DFT-PBE predicts that NaBH4 [P42/nmc] has an atomic volume of 9.3 Å³ per atom.
r2SCAN+D3 predicts that Zn2Mo3O8 [P6_3mc] has an atomic volume of 10.9 Å³ per atom. In experiments on it, the volume is 11.00 Å³/atom (18 K, diffraction).
PBE0 predicts that hexagonal CrH [P63/mmc] has an atomic volume of 8.8 Å³ per atom.
r2SCAN, at 300 K with vibrations predicts that scheelite-type BaMoO4 [I41/a] has an atomic volume of 17.0 Å³ per atom. As measured, BaMoO4 (I41/a) has a volume of 16.67 Å³/atom (298 K, diffraction).
r2SCAN, at 300 K with vibrations gives CaTiSiO5 [C2/c] an atomic volume of 11.6 Å³ per atom. Measurements on it find a volume of 11.45 Å³/atom (diffraction).
LAK predicts that Cd12Ge17B8O58 [P-4] has an atomic volume of 11.4 Å³ per atom. As measured, it has a volume of 11.02 Å³/atom (293 K, diffraction).
B3LYP gives orthorhombic HoFeO3 an atomic volume of 11.4 Å³ per atom. Experiment gives it a volume of 11.22 Å³/atom (diffraction).
BLYP gives La2Ti2O7 [P2_1] an atomic volume of 13.6 Å³ per atom. Measurements on La2Ti2O7 (P21) find a volume of 12.65 Å³/atom (diffraction).
LAK predicts that chalcopyrite AgFeSe2 has an atomic volume of 25.8 Å³ per atom.
vdW-DF-cx gives CeCo3B2 [P6/mmm] an atomic volume of 10.8 Å³ per atom. In the lab, CeCo3B2 (P6/mmm) shows a volume of 11.23 Å³/atom (diffraction).
revTPSS predicts that theta-Fe4Al13 [C2/m] has an atomic volume of 14.0 Å³ per atom.
r2SCAN+rVV10 predicts that EuO [Fm-3m] has an atomic volume of 15.8 Å³ per atom. As measured, it has a volume of 17.01 Å³/atom (diffraction).
SCAN predicts that Cd4P2I3 [Pbca] has an atomic volume of 29.1 Å³ per atom. When it is measured, the volume is 28.83 Å³/atom (diffraction).
rVV10 predicts that NiSO4 [Cmcm] has an atomic volume of 10.9 Å³ per atom. Experiment gives NiSO4 (Cmcm) a volume of 10.68 Å³/atom (diffraction).
DFT (r2SCAN) gives KAg2PS4 [I-42m] an atomic volume of 22.7 Å³ per atom. Measurements on it find a volume of 22.56 Å³/atom (diffraction).
rVV10 predicts that NaSi3BO8 [P-1] has an atomic volume of 11.5 Å³ per atom. In the lab, it shows a volume of 11.33 Å³/atom (diffraction).
HSE06+D3 gives khatyrkite (CuAl2) an atomic volume of 14.0 Å³ per atom. In experiments on CuAl2 (I4/mcm), the volume is 14.96 Å³/atom (diffraction).
hybrid DFT (HSE06) gives B4C [Cm] an atomic volume of 7.2 Å³ per atom.
vdW-DF3-opt2 predicts that PbTaSe2 [P-6m2] has an atomic volume of 24.3 Å³ per atom. In experiments on it, the volume is 23.96 Å³/atom (diffraction).
revPBE gives Na2MoO4 [Fd-3m] an atomic volume of 14.7 Å³ per atom. In experiments on it, the volume is 13.50 Å³/atom (298 K, diffraction).
r2SCAN+D4 predicts that wurtz-kesterite Li2ZnSnSe4 has an atomic volume of 24.5 Å³ per atom. Measurements on it find a volume of 24.45 Å³/atom (296 K, diffraction).
B3LYP gives Bi6Cu3S10I [Pnma] (remark: it relaxed far from the starting structure) an atomic volume of 26.6 Å³ per atom. As measured, it has a volume of 23.98 Å³/atom (296 K, diffraction).
r2SCANh gives RhPb [P6/mmm] an atomic volume of 20.7 Å³ per atom. Experiment gives RhPb (P6/mmm) a volume of 20.61 Å³/atom (diffraction).
rev-vdW-DF2 predicts that B3 BeTe has an atomic volume of 22.6 Å³ per atom.
HSE06+D3 predicts that Na3Li(SO4)2·6H2O [R3c] has an atomic volume of 9.3 Å³ per atom.
AM05 predicts that α-SnO has an atomic volume of 17.6 Å³ per atom. Measurements on it find a volume of 18.13 Å³/atom (296 K, diffraction).
rev-vdW-DF2 gives alpha-B6O an atomic volume of 7.3 Å³ per atom. In the lab, it shows a volume of 7.34 Å³/atom (diffraction).
vdW-DF-cx gives ScF3 [Pm-3m] an atomic volume of 16.4 Å³ per atom. In experiments on it, the volume is 16.15 Å³/atom (300 K, diffraction).
optB86b-vdW gives alpha-Fe2O3 [R-3c] an atomic volume of 9.8 Å³ per atom. Experiment gives Fe2O3 (R-3c) a volume of 10.06 Å³/atom (diffraction).
r2SCAN0 gives double perovskite Cs2NaFeCl6 [Fm-3m] an atomic volume of 27.7 Å³ per atom. Measurements on it find a volume of 27.64 Å³/atom (300 K, diffraction).
DFT (r2SCAN) predicts that rocksalt ScN has an atomic volume of 11.4 Å³ per atom. When ScN (Fm-3m) is measured, the volume is 11.39 Å³/atom (diffraction).
DFT (r2SCAN) gives LuSi [Cmcm] an atomic volume of 19.8 Å³ per atom.